monoclinic HfO$_{2}$ [P2$_{1}$/c] was studied in r²SCAN, where its volume per atom equals 11 Å³ per atom. Measurements on HfO2 (P21/c) find a volume of 11.53 Å³/atom (diffraction). WTi5 [R32] was studied in GGA-PBEsol, where its volume per atom equals 16 Å³ per atom. Within HSE06+D3, NOClF$_{4}$ [I4cm] (at 3 GPa) is found to have a volume per atom of 13 Å³ per atom. Pt5GaP [P4/mmm] was studied in vdW-DF3-opt1, where its volume per atom equals 15 Å³ per atom. ordered BeCdZn$_{0.5}$Hg$_{0.5}$S$_{3}$ [Cm] was studied in GGA-PBEsol, where its volume per atom equals 20 Å³ per atom. BeZnTe$_{2}$ [P-4m2] was studied in GGA-PBEsol, where its volume per atom equals 25 Å³ per atom. Within OFR2, WRh$_{7}$ [Fm-3m] is found to have a volume per atom of 14 Å³ per atom. YZrIr$_{2}$Al [I-4m2] was studied in AM05, where its volume per atom equals 19 Å³ per atom. Cs2Li2Cd2TeSe3 [C2] was studied in GGA-PBEsol, where its volume per atom equals 29 Å³ per atom. Nb$_{3}$CoIr$_{2}$Al$_{6}$ [Cmmm] was studied in HISS, where its volume per atom equals 14 Å³ per atom. ZrN2O6F2 [P-3m1] was studied in rVV10, where its volume per atom equals 12 Å³ per atom. Within PET-OMAD-S (machine-learned potential), Ir$_{4}$Ga$_{4}$AlB [C2/m] is found to have a volume per atom of 14 Å³ per atom. Within optPBE-vdW, ZnSiS$_{3}$ [R-3] is found to have a volume per atom of 19 Å³ per atom. Within AM05, SnGeSe3 [R-3] is found to have a volume per atom of 25 Å³ per atom. Within HSE, Hf$_{2}$C [R-3m] is found to have a volume per atom of 16 Å³ per atom. Within PET-OMAD-S (machine-learned potential), LaY$_{3}$Se$_{6}$ [Fdd2] is found to have a volume per atom of 29 Å³ per atom. Within GGA-PBEsol, Cs4Sn3PbSb4 [P3m1] (-0.8% biaxial strain in the (10-10) plane) is found to have a volume per atom of 40 Å³ per atom. Within GGA-PBEsol, ErInCu$_{4}$ [F-43m] is found to have a volume per atom of 15 Å³ per atom. Within TM, MgSnF$_{6}$ [Fm-3m] is found to have a volume per atom of 15 Å³ per atom. Nb$_{5}$Sn [P2/m] was studied in GGA-PBEsol (remark: doubtful: it relaxed to a cell whose proportions differ from the given one's by over 8%), where its volume per atom equals 18 Å³ per atom. Within HSEsol, KInO2 [R3m] is found to have a volume per atom of 14 Å³ per atom. ordered Mg$_{0.25}$Cd$_{0.25}$Zn$_{0.5}$S [Amm2] was studied in r2SCAN+D3(BJ)-ATM, where its volume per atom equals 21 Å³ per atom. Within r²SCAN, Sn4CdTe5 [I4/m] is found to have a volume per atom of 31 Å³ per atom. NiAs-type NbS was studied in MACE-MPA-0 (machine-learned potential), where its volume per atom equals 16 Å³ per atom. Experiment gives NbS (P63/mmc) a volume of 15.42 Å³/atom (diffraction).